Computed values

We ran PBEsol on tetragonal Cd2CuInS4 (I-42m) and found that its cell volume per atom is 22.6 Å³ per atom. We ran r²SCAN on cubic La2Au (Fm-3m) and found that its cell volume per atom is 33.4 Å³ per atom. When monoclinic GaTaO4 (C2/m) is calculated with PBEsol, the cell volume per atom is 12.5 Å³ per atom. We ran HSE06 on trigonal V2SiMoC4 (P3m1) (-1% biaxial strain parallel to (0001)) and found that its cell volume per atom is 11.1 Å³ per atom. When monoclinic Ca2HfTaN4 (P2/m) is calculated with r²SCAN, the cell volume per atom is 12.5 Å³ per atom. When NaCl-type CaTe is calculated with optB88-vdW, the cell volume per atom is 32.5 Å³ per atom. Experiment gives it a volume of 31.93 Å³/atom (diffraction). We ran vdW-DF-C09 on tetragonal BaAu2Ga2 (I4/mmm) (+0.75% [001] uniaxial strain) and found that its cell volume per atom is 22.9 Å³ per atom. We ran r2SCAN+D4 on cubic MgZn3Te4 (P-43m) and found that its cell volume per atom is 29.5 Å³ per atom.